DFT results

We ran rSCAN on WC-type niobium mononitride and found that its atomic volume is 11.0 Å3/atom. When it is measured, the volume is 10.44 Å³/atom (diffraction).